With r2SCAN meta-GGA, we obtain for Rh2CoSb [I4/mmm] an average DOS within approximately ±0.2 eV of the Fermi level of 0.307 states/eV per atom, an average vF of 6.421 10⁵ m/s, a spin polarization around the Fermi energy of 4.37 % and a largest single-site spin moment (m_max) of 1.973 μB. Measurements on it find an ordered moment of 2.24 μB (tetragonal D022 Heusler, single crystal, for Co, 10 K, single-crystal neutron diffraction). With DFT (PBEsol), we obtain for a (10-10) film of Y3Pt2AuZn3 (about 13 Å thick, with La for the outermost Y) an average DOS within approximately ±0.2 eV of the Fermi level of 0.738 states/eV per atom. With r2SCAN meta-GGA, we obtain for a substitutional germanium impurity at the phosphorus site (GeP) (next to 3 Al and 1 In) in InAl7P2As6 [R3m] (site fraction 1/6) a lattice parameter a of 4.027 Å, a c lattice constant of 78.78 Å, a mean dopant-site bond length (CN = 4) of 2.500 Å and a change in average atomic volume of 0.596 %. Calculations on a substitutional gold impurity at the hafnium site (AuHf) in delta-hafnium nitride (site fraction 1/27) with r2SCAN+SOC (remark: doubtful: it includes the strain energy of another functional's geometry) yield a substitution energy E_sub of 6.01 eV. Calculations on a (0 0 1)-oriented surface of Pd2Al [Pnma] (11.7 Å thin film) with HSE06 hybrid DFT (remark: doubtful: it includes the strain energy of another functional's geometry) yield a surface energy per unit area of 1.73 J/m2. Calculations on a (110)-oriented slab of VNi (around 9 Å thick, {100} surface in the parent cubic setting, substitutional Pt on the outermost Ni sites) with TASK yield an average DOS within approximately ±0.2 eV of the Fermi level of 1.029 states/eV per atom. Calculations on the (110) surface of K2NaCrH6 [Fm-3m] (5.7 Å film) with GAM yield a total magnetic moment per atom of 0.30 μB per atom. Calculations on delta-Pd2Al3 [P-3m1] with r2SCAN+rVV10 yield an average DOS within approximately ±0.4 eV of the Fermi level of 0.220 states/eV per atom. With r2SCAN meta-GGA, we obtain for MgHgSi2P4 [I-4] (remark: doubtful) an orientationally averaged effective hole mass (harmonic average) of 0.392 mₑ. Calculations on Ba2LaFeO6 [Fm-3m] with WC (remark: not the ground state) yield a total magnetic moment per atom of 0.30 μB per atom. Calculations on a 2D slab of HfZrS3Se [C2/m] (number of layers: 3) with HSEsol yield a calculated energy gap of 1.43 eV. Calculations on a (0 0 1)-oriented surface of rubidium ozonide [P21/c] (7.4 Å thin film) with DFT (PBEsol) yield a surface energy per unit area of 0.09 J/m2. Calculations on a (0 1 0)-oriented surface of GeSiO4 [Pc] (14.2 Å thin film) with DFT (PBEsol) yield a CBM depth below vacuum of 5.14 eV. With MACE-MPA-0 (machine-learned potential), we obtain for TaNi4Ga [C2/m] a volume of 12.5 Å3/atom. Calculations on the (10-10) surface of CoAuCu4Sn6 [P-3m1] (3.5 Å film) with r2SCAN meta-GGA (remark: doubtful) yield a surface energy per unit area of 0.73 J/m2. Calculations on Ti6PdSn [Pm-3] with optB88-vdW yield an average DOS within approximately ±0.4 eV of the Fermi level of 1.260 states/eV per atom. With PBEsol+DMFT, we obtain for a 2D slab of NiS6F2 [C2/m] (number of layers: 2) (remark: not the ground state) a maximum dynamically screened moment of a d shell in the paramagnetic state of 1.899 μB and a max. d-shell μ_inst of 1.933 μB. Calculations on a neutral O interstitial in PtAu2Cu3 [C2/m] (36-atom cell) with r2SCAN meta-GGA yield an average DOS within approximately ±0.4 eV of the Fermi level of 0.320 states/eV per atom. Calculations on a (1 1 0)-oriented surface of MgAuAg3 [Cmcm] (7.9 Å thin film) with DFT (PBEsol) yield an average DOS within approximately ±0.2 eV of the Fermi level of 0.310 states/eV per atom. With HSE06 hybrid DFT, we obtain for a (1 0 0)-oriented surface of YbAu2Si2 [I4/mmm] (6.4 Å thin film) (remark: doubtful) an average DOS within approximately ±0.2 eV of the Fermi level of 0.283 states/eV per atom. With r2SCAN meta-GGA, we obtain for Fe substituting for Cu in Hf4PdCu [Cmmm] (1 in 6) a substitution energy E_sub of 0.82 eV. Calculations on Mg3Ru2PtSn3 [P-62m] with r2SCAN meta-GGA (remark: doubtful) yield an average DOS within approximately ±0.2 eV of the Fermi level of 0.461 states/eV per atom. With r2SCAN meta-GGA, we obtain for Hf2Zr3N5 [I4/mmm] an average DOS within approximately ±0.2 eV of the Fermi level of 0.316 states/eV per atom. With r2SCAN meta-GGA, we obtain for NbVMo2B4 [Amm2] an average DOS within approximately ±0.4 eV of the Fermi level of 0.402 states/eV per atom.